Computed values

PET-MAD-S 1.6+D3(BJ) (machine-learned potential) predicts that ordered AuIn<sub>0.5</sub>Ga<sub>0.5</sub>O<sub>2</sub> (No. 58) (remark: without LO-TO splitting) has a highest-frequency Γ mode without LO–TO splitting of 695 cm-1.
optB88-vdW gives Sn<sub>2</sub>HfS<sub>5</sub>Se (No. 8) a calculated E<sub>g</sub> of 0.25 eV.
HSE06 hybrid DFT gives ordered Al<sub>0.5</sub>Ga<sub>0.5</sub>F<sub>3</sub> (No. 148) a calculated E<sub>g</sub> of 8.64 eV.
SevenNet-l3i5 (machine-learned potential) gives CaGa2S3Se (P1) an E<sub>form</sub> of -1.05 eV per atom.
As measured, NbP (I41md) has a = 3.325, c = 11.38 Å (NbP type, room-temperature phase) and a density of 6.54 g/cm³ (β, X-ray). r2SCAN meta-GGA predicts that niobium monophosphide (NbP) (No. 109) has a unit cell dimension a of 3.337 angstrom, a unit cell dimension c of 11.44 angstrom, a crystal density of 6.459 g/cm^3, an average nearest-neighbor distance ⟨d<sub>NN</sub>⟩ of 2.538 angstrom and a mean interatomic distance between phosphorus and its 6 nearest neighbouring atoms of 2.541 angstrom.
GGA-PBEsol predicts that GaHg<sub>2</sub>CsSe<sub>4</sub> (No. 23) has a mean atomic volume of 31.4 Å3/atom.
GGA-PBEsol predicts that Au<sub>3</sub>FrS<sub>2</sub> (No. 12) has a unit cell dimension a of 10.67 angstrom, a unit-cell parameter b of 6.197 angstrom, a unit cell dimension c of 5.329 angstrom, a crystal density of 8.276 g/cm^3, an average nearest-neighbor distance ⟨d<sub>NN</sub>⟩ of 2.557 angstrom and a mean interatomic distance between gold and its 2 nearest neighbouring atoms of 2.318 angstrom.
GGA-PBEsol predicts that AlKSbH (No. 160) (remark: without LO-TO splitting) has a highest-frequency Γ mode without LO–TO splitting of 1547 cm-1.
HSE06 hybrid DFT predicts that AgAuSr<sub>2</sub> (No. 123) has an elastic stiffness constant C<sub>13</sub> of 19.60 GPa, an elastic stiffness constant C<sub>33</sub> of 46.92 GPa, an elastic stiffness constant C<sub>44</sub> of 15.17 GPa, a ν<sub>H</sub> of 0.278, a polycrystalline longitudinal sound velocity of 2.769 km/s and a transverse sound velocity v<sub>t</sub> of the polycrystalline aggregate of 1.534 km/s.
PET-MAD-S 1.6 (machine-learned potential) predicts that ordered Sc<sub>0.6</sub>Ga<sub>0.2</sub>Al<sub>0.2</sub>N (No. 107) has a G<sub>H</sub> of 161.1 GPa, an E<sub>VRH</sub> of 382.8 GPa, an elastic stiffness constant C<sub>11</sub> of 444.7 GPa, an elastic stiffness constant C<sub>12</sub> of 47.45 GPa, an elastic stiffness constant C<sub>13</sub> of 123.2 GPa and an elastic stiffness constant C<sub>33</sub> of 362.3 GPa.
GGA-PBEsol gives BaIrRhO6 (P312) (+1% uniaxial strain along [0001]) a density of electronic states g(E) within roughly 0.2 eV on either side of the Fermi level of 0.670 states/eV per atom, an E<sub>strained</sub> − E<sub>unstrained</sub> of 0.341 meV atom⁻¹ and a uniaxial stress σ (positive in tension) of 0.751 GPa.
DD-r2SCANH predicts that Zn<sub>3</sub>SbI<sub>3</sub> (No. 6) has a calculated minimum vertical band gap of 2.431 eV.
PET-OMAD-S (machine-learned potential) predicts that ordered Ga<sub>0.5</sub>Al<sub>0.5</sub>P<sub>0.5</sub>Sb<sub>0.5</sub> (No. 25) has a bulk modulus K of 63 GPa.
r2SCAN+D3(BJ) predicts that 1T-titanium(IV) telluride (No. 164) ([1-100]–[11-20] shear strain: +1.5%) has an average nearest-neighbor distance ⟨d<sub>NN</sub>⟩ of 2.754 angstrom, a minimum distance from Ti to its nearest neighbors of 2.754 angstrom and a largest Ti–ligand distance in the first coordination shell of 2.767 angstrom.
r2SCAN meta-GGA gives PdLaSi (No. 187) (uniaxially strained by -1.2% along [1-100]) an avg. transverse strain ε<sub>T</sub> of 0.482 %.
HSE06 hybrid DFT gives yttrium diselenide (YSe<sub>2</sub>) (No. 129) a mean atomic volume of 22.6 Å3/atom.
In experiments on InCu2Sc (Fm-3m), the volume is 16.09 Å³/atom (diffraction). HSE06 hybrid DFT gives L21 InCu<sub>2</sub>Sc a mean atomic volume of 16.4 Å3/atom.
When unstrained BN (cubic, F-43m) is measured, the band gap is 6.1 eV (single crystal, indirect, absorption onset, reflectance and transmittance). HSE06 hybrid DFT predicts that zinc-blende boron nitride (uniaxially strained by +2.4% along [111]) has a calculated E<sub>g</sub> of 5.73 eV.
r2SCAN meta-GGA predicts that SrRaSTe (No. 160) (uniaxially strained by +2% along [0001]) has a unit cell dimension a of 4.658 angstrom, a unit cell dimension c of 23.72 angstrom, a crystal density of 5.290 g/cm^3, an average nearest-neighbor distance ⟨d<sub>NN</sub>⟩ of 3.246 angstrom, a minimum distance from Sr to its nearest neighbors of 3.167 angstrom and a largest Sr–ligand distance in the first coordination shell of 3.336 angstrom.
vdW-DF2 gives Ag<sub>2</sub>SO<sub>2</sub> (No. 43) (remark: doubtful: it relaxed to a cell whose proportions differ from the given one's by over 8%) a density of electronic states g(E) within roughly 0.4 eV on either side of the Fermi level of 0.657 states/eV per atom.
DFT-LDA gives ordered In<sub>0.5</sub>Ga<sub>0.5</sub>As<sub>0.25</sub>Sb<sub>0.75</sub> (No. 25) an E<sub>form</sub> of -0.13 eV per atom.
GGA-PBEsol gives CuTi<sub>3</sub> (No. 225) a density of electronic states g(E) within roughly 0.2 eV on either side of the Fermi level of 1.572 states/eV per atom, an average electron speed at the Fermi level of 1.964 10⁵ m/s, a spin polarization near the Fermi level of -8.31 %, a G<sub>H</sub> of 25.36 GPa, an E<sub>VRH</sub> of 70.86 GPa and an elastic stiffness constant C<sub>11</sub> of 123.0 GPa.
r2SCAN meta-GGA predicts that ordered SnS<sub>1.75</sub>Se<sub>0.25</sub> (No. 160) (at 1.5 gigapascals) (remark: without LO-TO splitting) has a highest-frequency Γ mode without LO–TO splitting of 325 cm-1.
GGA-PBEsol predicts that NiGeO<sub>3</sub> (No. 161) (remark: not the ground state) has a mean atomic volume of 9.4 Å3/atom.
GGA-PBEsol gives SnGaPt<sub>4</sub> (No. 123) a lowest Γ-point phonon frequency excluding acoustic modes (imaginary reported as negative) of 77.39 cm-1, a ρ<sub>ab</sub> (phonon-limited, 300 K) of 5.163 μΩ cm, a c-axis ρ<sub>e</sub>-ph at 300 K of 4.808 μΩ cm, a λ<sub>ep</sub> of 0.259 and an electronic MFP λ<sub>e</sub> (T = 300 K) of 19.47 nm.
BEEF-vdW predicts that ZnPdY<sub>2</sub>O<sub>6</sub> (No. 148) has a mean atomic volume of 12.3 Å3/atom.
HSE06 hybrid DFT gives In<sub>3</sub>Al<sub>3</sub>P<sub>5</sub>Bi (No. 156) a density of electronic states g(E) within roughly 0.4 eV on either side of the Fermi level of 0.102 states/eV per atom.
GGA-PBEsol predicts that CoCuIn3 (P3m1) has a bulk modulus K of 102 GPa.
r2SCAN meta-GGA predicts that Mn4Ru2Al3Ga3 (I4/mmm) has a crystal density of 7.213 g/cm^3, an average nearest-neighbor distance ⟨d<sub>NN</sub>⟩ of 2.584 angstrom, a unit cell dimension a of 4.349 angstrom, a unit cell dimension c of 17.34 angstrom, a mean interatomic distance between aluminum and its 8 nearest neighbouring atoms of 2.612 angstrom and a mean interatomic distance between gallium and its 8 nearest neighbouring atoms of 2.611 angstrom.
r2SCAN meta-GGA predicts that HgPtTi (No. 129) ([100]–[001] shear strain: +3.6%) has a density of electronic states g(E) within roughly 0.2 eV on either side of the Fermi level of 0.779 states/eV per atom, an E<sub>strained</sub> − E<sub>unstrained</sub> of 2.182 meV atom⁻¹ and a shear stress of 1.162 GPa.
PET-OMAD-S+D3(BJ) (machine-learned potential) predicts that PbBrI (R-3m) (+1% biaxial strain in the (0001) plane) has a lowest Γ-point phonon frequency excluding acoustic modes (imaginary reported as negative) of 20.18 cm-1.
HSE06 hybrid DFT gives Rb3KI8 (Cm) a calculated E<sub>g</sub> of 1.65 eV.